Calculated properties

HSE06 run on CsBa2Ta3O10 (space group P4/mmm) finished: calculated least direct gap = 3.86 eV, calculated band gap with spin-orbit coupling = 3.50 eV, density = 7.36 g/cm³, energy above competing phases = -4 meV/atom
HSE06 run on ScIrS3 (space group Pnma) finished: calculated least direct gap = 1.70 eV
r2SCAN run on CaAuZn2Al4 (space group P4/mmm) finished: shear modulus = 40 GPa, Young's modulus = 104 GPa
PBE run on Li8Ag3O8 (space group Pmm2) finished: formation energy = -1.1 eV/atom
r2SCAN+rVV10 run on Rb2MnTe2 (rubidium manganese telluride) (space group Ibam) finished: net magnetic moment = 0.0 μB/atom
r2SCAN+rVV10 run on Ca4SeS3 (space group Pm-3m) finished: calculated least direct gap = 2.66 eV
r2SCAN run on InNbF6 (indium niobium fluoride) (space group R-3) finished: density = 3.53 g/cm³, cohesive energy = 4.77 eV/atom
r2SCAN run on HfCoB4 (space group Cmmm) finished: bulk modulus = 258 GPa
r2SCAN run on TiIrP (titanium iridium phosphide) (space group Pnma) finished: net magnetic moment = 0.0 μB/atom
r2SCAN run on intermetallic MnFe2Ir4 (space group I4/mmm) finished: volume = 14 Å³/atom
r2SCAN run on KIn(SO4)2 (space group R-3) finished: net magnetic moment = 0.0 μB/atom
PBE run on TaFeAs4 (tantalum iron arsenide) (space group Cm) finished: net magnetic moment = 0.0 μB/atom
PBEsol run on LiSrVO4 (lithium strontium vanadium oxide) (space group I-4) finished: formation energy = -2.7 eV/atom
r2SCAN+rVV10 run on As5N2S8Br5 (space group P1) finished: calculated least direct gap = 1.33 eV
PBE run on H2Si3O5 (space group I-4) finished: volume = 25 Å³/atom
PBE run on intermetallic Ta3MnFe2 (space group P-3m1) finished: formation energy = -0.2 eV/atom
r2SCAN run on LaGdRu6C2 (space group Fm-3m) finished: calculated band gap = 0.0 eV
r2SCAN run on Cs2Fe2O3F2 (space group R32) finished: volume = 23 Å³/atom
r2SCAN run on BaCrO3 (barium chromium oxide) (space group P63/mmc) finished: formation energy = -2.6 eV/atom
r2SCAN run on CoTeSe (space group Pmn21) finished: net magnetic moment = 0.3 μB/atom
the learned potential PET-OMATPES run on MnSiF6 (space group R-3) finished: height above the crystal of the lowest other structure found, as a learned potential alone relaxes both = 3 meV per atom
r2SCAN run on Pt15Al4B (space group P4mm) finished: density = 16.60 g/cm³, energy above competing phases = 86 meV/atom, cohesive energy = 5.84 eV/atom, states at Fermi level = 0.73 per eV per atom
PBEsol run on ThAu2In (space group Fm-3m) finished: formation energy = -0.6 eV/atom
r2SCAN run on LiGaSi2O6 (space group Cc) finished: volume = 18 Å³/atom; vs measured: LiGaSi2O6 (P21/c): volume 10.03 Å³/atom (100 K, diffraction)
HSE06 run on Ra3Dy4O9 (space group P3) (remark: 4f levels left out) finished: calculated least direct gap = 4.44 eV
r2SCAN+U run on CrTi3O8 (chromium titanium oxide) (space group P-4m2) finished: calculated band gap = 0.0 eV
r2SCAN+U run on Ag2Fe3O2F7 (space group Ima2) finished: volume = 13 Å³/atom
r2SCAN run on Fe5RhN4 (iron rhodium nitride) (space group P-4m2) finished: formation energy = 0.0 eV/atom
r2SCAN run on ThCo2B6 (thorium cobalt boride) (space group Immm) finished: formation energy = -0.4 eV/atom
r2SCAN run on Ba4Sr2Bi2O11 (space group I4/m) finished: net magnetic moment = 0.0 μB/atom
HSEsol run on RbInTe2 (rubidium indium telluride) (space group I4/mcm) finished: calculated least direct gap = 2.19 eV, density = 5.33 g/cm³, energy above competing phases = -68 meV/atom
r2SCAN run on Cr2TaNbO8 (chromium tantalum niobium oxide) (space group P2) finished: volume = 11 Å³/atom